DFT results

Calculations on SrN2 (strontium diazenide) in P42/mnm with r2SCAN shifted to the HSE06 gap yield a long-wavelength refractive index of 2.68, an optical dielectric constant of 7.17, a refractive index at 589 nm of 3.88, a long-wavelength refractive-index anisotropy of 0.105, a birefringence at 589 nm of 1.029 and an E_onset (direct absorption, α = 1/μm) of 1.49 eV. Calculations on MgGe(PO4)2 in C2/m with r2SCAN shifted to the HSE06 gap yield a long-wavelength refractive index of 1.68, an optical dielectric constant of 2.83, a refractive index at 589 nm of 1.69, a long-wavelength refractive-index anisotropy of 0.030, a birefringence at 589 nm of 0.030 and a V_d of 75. With r2SCAN+rVV10 shifted to the HSE06 gap, we obtain for CsKGa2Br8 in R-3 a long-wavelength refractive index of 1.76, an optical dielectric constant of 3.09, a refractive index at 589 nm of 1.79, a long-wavelength refractive-index anisotropy of 0.007, a birefringence at 589 nm of 0.009 and a V_d of 32. Calculations on cristobalite-type germanium dioxide in P41212 with r2SCAN shifted to the HSE06 gap yield a long-wavelength refractive index of 1.64, an optical dielectric constant of 2.69, a refractive index at 589 nm of 1.66, a long-wavelength refractive-index anisotropy of 0.031, a birefringence at 589 nm of 0.032 and a V_d of 51. Experimentally, GeO2 (P42/mnm) has an electronic permittivity of 4.4 (along c). Experimentally, GeO2 (hexagonal, P3121) has a size of the birefringence of 0.04. Experimentally, GeO2 (quartz, P3121) has a refractive index of 1.735. Calculations on SnP4O12 in C2/c with r2SCAN shifted to the HSE06 gap yield a long-wavelength refractive index of 1.61, an optical dielectric constant of 2.59, a refractive index at 589 nm of 1.62, a long-wavelength refractive-index anisotropy of 0.022, a birefringence at 589 nm of 0.023 and a V_d of 71. Calculations on Tl4InSbCl12 in P4/mmm with r2SCAN+rVV10 shifted to the HSE06 gap yield a long-wavelength refractive index of 2.01, an optical dielectric constant of 4.05, a refractive index at 589 nm of 2.10, a long-wavelength refractive-index anisotropy of 0.009, a birefringence at 589 nm of 0.034 and an E_onset (direct absorption, α = 1/μm) of 2.56 eV. Calculations on Rb4SiO4 (rubidium orthosilicate) in C2/c with r2SCAN shifted to the HSE06 gap yield a long-wavelength refractive index of 1.62, an optical dielectric constant of 2.63, a refractive index at 589 nm of 1.64, a long-wavelength refractive-index anisotropy of 0.002, a birefringence at 589 nm of 0.002 and a V_d of 46. With r2SCAN shifted to the HSE06 gap, we obtain for KNa2AlO3 in Pnma a long-wavelength refractive index of 1.59, an optical dielectric constant of 2.51, a refractive index at 589 nm of 1.60, a long-wavelength refractive-index anisotropy of 0.014, a birefringence at 589 nm of 0.016 and a V_d of 44. With r2SCAN shifted to the HSE06 gap, we obtain for Li5PuO6 in C2/m a long-wavelength refractive index of 2.14, an optical dielectric constant of 4.59, a refractive index at 589 nm of 2.25, a long-wavelength refractive-index anisotropy of 0.014, a birefringence at 589 nm of 0.014 and a V_d of 13. Calculations on Am2GeMoO8 in I-4 with r2SCAN shifted to the HSE06 gap yield a long-wavelength refractive index of 2.21, an optical dielectric constant of 4.90, a refractive index at 589 nm of 2.35, a long-wavelength refractive-index anisotropy of 0.055, a birefringence at 589 nm of 0.051 and an E_onset (direct absorption, α = 1/μm) of 2.51 eV. With r2SCAN shifted to the HSE06 gap, we obtain for CaZr2TeO8 in Cmmm a long-wavelength refractive index of 1.96, an optical dielectric constant of 3.83, a refractive index at 589 nm of 1.99, a long-wavelength refractive-index anisotropy of 0.106, a birefringence at 589 nm of 0.110 and a V_d of 39. Calculations on Na2CeTbSe4 in P2/m with r2SCAN+rVV10 shifted to the HSE06 gap yield a long-wavelength refractive index of 2.18, an optical dielectric constant of 4.74, a refractive index at 589 nm of 2.26, a long-wavelength refractive-index anisotropy of 0.111, a birefringence at 589 nm of 0.132 and an E_onset (direct absorption, α = 1/μm) of 2.89 eV. Calculations on K2CeMgTe4 in P2/m with r2SCAN+rVV10 shifted to the HSE06 gap yield a long-wavelength refractive index of 2.61, an optical dielectric constant of 6.84, a refractive index at 589 nm of 3.19, a long-wavelength refractive-index anisotropy of 0.347, a birefringence at 589 nm of 0.640 and an E_onset (direct absorption, α = 1/μm) of 1.68 eV. Calculations on Mg4GeSi in P4/mmm with r2SCAN shifted to the HSE06 gap yield a long-wavelength refractive index of 3.61, an optical dielectric constant of 13.1, a refractive index at 589 nm of 4.69, a long-wavelength refractive-index anisotropy of 0.001, a birefringence at 589 nm of 0.008 and an E_onset (direct absorption, α = 1/μm) of 2.25 eV. Calculations on CaCd2Br6 in C2/m with r2SCAN+rVV10 shifted to the HSE06 gap yield a long-wavelength refractive index of 1.92, an optical dielectric constant of 3.68, a refractive index at 589 nm of 1.97, a long-wavelength refractive-index anisotropy of 0.033, a birefringence at 589 nm of 0.035 and a V_d of 27. With r2SCAN+rVV10 shifted to the HSE06 gap, we obtain for Y3Ag3Bi4 in I-43d a long-wavelength refractive index of 5.00, an optical dielectric constant of 25.0, a refractive index at 589 nm of 4.46, an E_onset (direct absorption, α = 1/μm) of 1.10 eV, a computed onset energy in excess of the band gap E_g of 0.24 eV and an E_onset (direct absorption, α = 10/μm) of 1.29 eV. With r2SCAN shifted to the HSE06 gap, we obtain for AgPtScO4 in Imma a long-wavelength refractive index of 2.38, an optical dielectric constant of 5.66, a refractive index at 589 nm of 2.54, a long-wavelength refractive-index anisotropy of 0.094, a birefringence at 589 nm of 0.112 and an E_onset (direct absorption, α = 1/μm) of 2.66 eV. With r2SCAN+U shifted to the HSE06 gap, we obtain for Cu2MgMn3O8 in P4332 a long-wavelength refractive index of 3.65, an optical dielectric constant of 13.3, a refractive index at 589 nm of 1.98, an E_onset (direct absorption, α = 1/μm) of 1.05 eV, a computed onset energy in excess of the band gap E_g of 0.23 eV and an E_onset (direct absorption, α = 10/μm) of 1.20 eV. Calculations on Ca(AsF6)2 (calcium hexafluoroarsenate) in P-4m2 with r2SCAN+rVV10 shifted to the HSE06 gap yield a long-wavelength refractive index of 1.41, an optical dielectric constant of 1.98, a refractive index at 589 nm of 1.41, a long-wavelength refractive-index anisotropy of 0.003, a birefringence at 589 nm of 0.004 and a V_d of 100. Calculations on Bi2Sn2Te2S3 in P-3m1 with r2SCAN+rVV10 shifted to the HSE06 gap yield a long-wavelength refractive index of 4.58, an optical dielectric constant of 21.0, a refractive index at 589 nm of 5.91, a long-wavelength refractive-index anisotropy of 0.172, a birefringence at 589 nm of 0.451 and an E_onset (direct absorption, α = 1/μm) of 0.88 eV. With r2SCAN shifted to the HSE06 gap, we obtain for K3PaF7 in Cm a long-wavelength refractive index of 1.43, an optical dielectric constant of 2.04, a refractive index at 589 nm of 1.44, a long-wavelength refractive-index anisotropy of 0.006, a birefringence at 589 nm of 0.006 and a V_d of 51. With r2SCAN+rVV10 shifted to the HSE06 gap, we obtain for Ba2SrBi2 in Cmc21 a long-wavelength refractive index of 2.95, an optical dielectric constant of 8.72, a refractive index at 589 nm of 3.97, a long-wavelength refractive-index anisotropy of 0.005, a birefringence at 589 nm of 0.589 and an E_onset (direct absorption, α = 1/μm) of 1.38 eV. Calculations on LiWSb2O8 in Cmmm with r2SCAN+U shifted to the HSE06 gap yield a long-wavelength refractive index of 2.17, an optical dielectric constant of 4.69, a refractive index at 589 nm of 2.27, a long-wavelength refractive-index anisotropy of 0.125, a birefringence at 589 nm of 0.123 and an E_onset (direct absorption, α = 1/μm) of 2.40 eV. Calculations on La3Y2Ga3O12 in Ia-3d with r2SCAN shifted to the HSE06 gap yield a long-wavelength refractive index of 1.91, an optical dielectric constant of 3.64, a refractive index at 589 nm of 1.94, a V_d of 44, an E_onset (direct absorption, α = 1/μm) of 4.85 eV and a computed onset energy in excess of the band gap E_g of 0.05 eV. With r2SCAN+rVV10 shifted to the HSE06 gap, we obtain for C7H11N3O5 in P21 a long-wavelength refractive index of 1.63, an optical dielectric constant of 2.64, a refractive index at 589 nm of 1.64, a long-wavelength refractive-index anisotropy of 0.083, a birefringence at 589 nm of 0.087 and a V_d of 56. Calculations on Tl2ScGaCl6 in R-3 with r2SCAN+rVV10 shifted to the HSE06 gap yield a long-wavelength refractive index of 2.02, an optical dielectric constant of 4.09, a refractive index at 589 nm of 2.10, a long-wavelength refractive-index anisotropy of 0.037, a birefringence at 589 nm of 0.040 and a V_d of 18. Calculations on Rb3GeF7 in P4/mbm with r2SCAN shifted to the HSE06 gap yield a long-wavelength refractive index of 1.43, an optical dielectric constant of 2.05, a refractive index at 589 nm of 1.44, a long-wavelength refractive-index anisotropy of 0.003, a birefringence at 589 nm of 0.003 and a V_d of 110. Calculations on EuHfF7 in P21 with r2SCAN shifted to the HSE06 gap yield a long-wavelength refractive index of 1.43, an optical dielectric constant of 2.06, a refractive index at 589 nm of 1.44, a long-wavelength refractive-index anisotropy of 0.016, a birefringence at 589 nm of 0.017 and a V_d of 100. With r2SCAN shifted to the HSE06 gap, we obtain for Na2Zn2Si2O7 in Ama2 a long-wavelength refractive index of 1.61, an optical dielectric constant of 2.61, a refractive index at 589 nm of 1.63, a long-wavelength refractive-index anisotropy of 0.025, a birefringence at 589 nm of 0.026 and a V_d of 58. With r2SCAN+rVV10 shifted to the HSE06 gap, we obtain for Na2BaAs4 in C2/c a long-wavelength refractive index of 3.35, an optical dielectric constant of 11.2, a refractive index at 589 nm of 3.66, a long-wavelength refractive-index anisotropy of 0.947, a birefringence at 589 nm of 1.407 and an E_onset (direct absorption, α = 1/μm) of 1.23 eV. Calculations on CuSe2Br in P21/c with r2SCAN+rVV10 shifted to the HSE06 gap yield a long-wavelength refractive index of 2.80, an optical dielectric constant of 7.82, a refractive index at 589 nm of 3.56, a long-wavelength refractive-index anisotropy of 0.510, a birefringence at 589 nm of 1.177 and an E_onset (direct absorption, α = 1/μm) of 1.74 eV. With r2SCAN shifted to the HSE06 gap, we obtain for Ba2YbTaO6 in I4/m a long-wavelength refractive index of 1.87, an optical dielectric constant of 3.50, a refractive index at 589 nm of 1.89, a long-wavelength refractive-index anisotropy of 0.001, a birefringence at 589 nm of 0.001 and a V_d of 66.